Q: What does DFT-LDA give for the (010) surface of Pt3S2Se4 (C2/m) (5.6 Å film)?
A: The work function is 5.64 eV.

Q: What does r2SCAN meta-GGA give for a LaRhGe₃(100) slab (I4mm, #107) (film thickness 8.8 Å)?
A: The work function is 4.11 eV.

Q: What does DFT (PBEsol) give for a NiFe(11-20) slab (P-6m2, #187) (film thickness 8.6 Å)?
A: The work function is 4.39 eV.

Task: estimate the DFT (PBE) result for a Sn₄Ge₃(001) slab (C2/m, #12) (film thickness 12.3 Å).
Answer: work function 4.16 eV

Task: estimate the optB88-vdW result for a freestanding sheet of TaSe₂ (P6₃/mmc, #194) (4 layers thick).
Answer: work function 5.57 eV
In experiments on TaSe2 (P63/mmc), the work function is 5.5 eV (film, 4 layers, in-situ ultraviolet photoemission).

Q: What does PBE+D3(BJ) give for a sheet of WTe2 (Pmn21) (1 layer)?
A: The work function is 4.35 eV.
In the lab, WTe2 (Pmn21) shows a work function of 4.9 eV ((001) face, laser ARPES).

Task: estimate the DFT (PBEsol) result for an ordered Ta₀.₅Nb₀.₅C(11-20) slab (R-3m, #166) (film thickness 4.7 Å).
Answer: work function 4.17 eV

Q: What does r2SCAN meta-GGA give for a PtPdSi(100) slab (C2/m, #12) (film thickness 6.5 Å)?
A: The work function is 4.64 eV.

Task: estimate the DFT (PBE) result for a D022 TaPd₃(100) slab (film thickness 5.9 Å).
Answer: work function 4.58 eV

Q: What does DFT (PBEsol) give for a CrTi₃ZrN₅(110) slab (I4mm, #107) (film thickness 8.6 Å)?
A: The work function is 2.91 eV.

Task: estimate the DFT (PBEsol) result for a VGe₂Sb(11-20) slab (R3m, #160) (film thickness 5.4 Å).
Answer: work function 4.28 eV

Task: estimate the DFT (PBE) result for a TiGeSi(001) slab (C2/c, #15) (film thickness 8.6 Å).
Answer: work function 3.86 eV

Task: estimate the DFT-LDA result for a Ti₂CoCu(010) slab (P2₁/m, #11) (film thickness 6.0 Å).
Answer: work function 3.73 eV

Q: What does DFT (PBE) give for a TaVP₂(100) slab (Imm2, #44) (film thickness 4.8 Å)?
A: The work function is 4.62 eV.

Task: estimate the DFT-LDA result for a PtNiAl₂(100) slab (I4/mmm, #139) (film thickness 10.4 Å).
Answer: work function 4.84 eV

Q: What does PBE+D3(BJ) give for a Ga₂CO(11-20) slab (P3m1, #156) (film thickness 5.0 Å) (remark: doubtful)?
A: The work function is 4.85 eV.

Q: What does r2SCAN meta-GGA give for an ordered Hf₀.₅Ti₀.₅N(010) slab (C2/m, #12) (film thickness 7.7 Å)?
A: The work function is 3.34 eV.

Q: What does DFT (PBEsol) give for the (100) surface of Zr2Ti2NbN5 (C2/m) (8.9 Å film)?
A: The work function is 3.69 eV.

Q: What does DFT (PBE) give for a TaWGe₂Si₂(100) slab (C2/m, #12) (film thickness 16.4 Å)?
A: The work function is 4.26 eV.

Q: What does DFT (PBE) give for a (010) film of WRuO4 (about 14 Å thick ({110} on the underlying tetragonal axes), with S for the outermost O) (remark: doubtful)?
A: The work function is 4.96 eV.

Task: estimate the r2SCAN meta-GGA result for a (111) thin film of Ru (~11 Å thick, outermost Ru replaced by Au).
Answer: work function 5.16 eV

Q: What does DFT (PBEsol) give for a (100) thin film of SrSnP (~9 Å thick, indexed on the ordered crystal's axes)?
A: The work function is 3.38 eV.

Q: What does DFT (PBEsol) give for a Pt(110) slab (film thickness 6.9 Å)?
A: The work function is 5.20 eV.
In the lab, the (110) surface of Pt (Fm-3m) shows a work function of 5.4 eV ((110) face).

Q: What does r2SCAN meta-GGA give for a freestanding sheet of NbSSe (remark: doubtful)?
A: The work function is 5.94 eV.